With r²SCAN+rVV10, we obtain for TaCu3Po4 (P-43m, cubic) a shear modulus G of 21 GPa and a Young's modulus of 53 GPa.
Calculations on RhPt2P6 (Pbca) with r2SCAN yield a heat of formation of -0.72 eV/atom.
In the lab, VBr3 (R-3) shows a formation enthalpy of -447.9 kJ/mol (298 K). With r²SCAN+rVV10, we obtain for VBr3 (Fddd, orthorhombic) a heat of formation of -1.16 eV/atom.
Calculations on Pb7HgCr8O32 (P1, triclinic) with r2SCAN yield a total magnetic moment per atom of 0.00 μB/atom.
Calculations on NaAlGeSe4 (I-4, tetragonal) with r²SCAN+rVV10 yield a total magnetic moment per atom of 0.00 μB/atom.
With HSE06, we obtain for NiFe2O4 (I-42d) a calculated E_g^dir of 3.43 eV.
With r²SCAN+U, we obtain for Ca6VMo5O24 (P-1, triclinic) a heat of formation of -2.63 eV/atom.
Calculations on Ba2CaBeO4 (P21/c, monoclinic) with r²SCAN+rVV10 yield a total magnetic moment per atom of 0.00 μB/atom.
With r2SCAN, we obtain for Ti3N(10-10) surface (P63/mmc, hexagonal) a surface formation energy of 2.12 J/m^2.
Calculations on the (101) surface of EuPt2Si2 (I4/mmm) with r2SCAN yield a surface formation energy of 1.19 J/m^2.
Calculations on Cu2BeSiSe2S2 (Pc, monoclinic) (carriers: holes) with HSE06 with spin-orbit coupling where it matters, at 300 K yield a hole density-of-states effective mass (HSE06) of 0.83 mₑ.
With r2SCAN, we obtain for Ba6IrO8 (Fm-3m, cubic) a total magnetic moment per atom of 0.00 μB/atom.
With HSEsol, we obtain for CaZn2Sb2 (P-3m1) a heat of formation of -0.56 eV/atom.
Calculations on KBa7Hf4Ta4O24 (P-43m) with r2SCAN yield a volume of 14.0 Å3/atom.
With r2SCAN, we obtain for Tm6Ni3Zn2 (Imm2, orthorhombic) (remark: 4f moments left out; the magnetic order is undecided) a largest atomic magnetic moment of 0.07 Bohr magnetons, a volume magnetization μ_0M of 0.02 T and a Fermi-level spin polarization magnitude of 5 %.
Calculations on YCoAl (Imma, orthorhombic) with r2SCAN (remark: the magnetic order is undecided) yield a total magnetic moment per atom of 0.00 μB/atom.
With r2SCAN, we obtain for SrCd2As2 (P-3m1, trigonal) (elements: metals) a lowest E_f (antisite pair) of 2.49 eV.
With r2SCAN, we obtain for Cs8K4La4H3F21(011) surface (P-1, triclinic) a surface formation energy of 0.29 J/m^2.
Calculations on Pd3Cu2Au10 (Cm, monoclinic) with r2SCAN yield a volume of 16.3 Å3/atom.
Calculations on CoNi8Cu6 (I4/m, tetragonal) with r2SCAN yield a total magnetic moment per atom of 0.43 μB/atom.
Calculations on the (001) surface of Bi2O(SeO3)(SeO4) (C2/c) with HSE06, as a correction to r²SCAN+rVV10 yield an IP (HSE06) of 9.46 eV and an electron affinity χ of the lowest-energy surface calculated with HSE06 of 5.39 eV.
When LaBO3 (Pnma) is measured, the volume is 12.39 Å³/atom (296 K, diffraction). Calculations on LaBO3 (P213, cubic) with r2SCAN yield a volume of 14.1 Å3/atom.
Calculations on Ag2HgSiSe2S2 (C2, monoclinic) with r2SCAN yield a theoretical density of 5.80 g/cc, a decomposition energy (negative if stable) of 37 meV per atom and a crystal binding energy relative to isolated atoms of 3.09 eV/atom.
Calculations on Mn2GaC (R-3m) with r2SCAN yield a shear modulus G of 93 GPa and a Young's modulus of 234 GPa.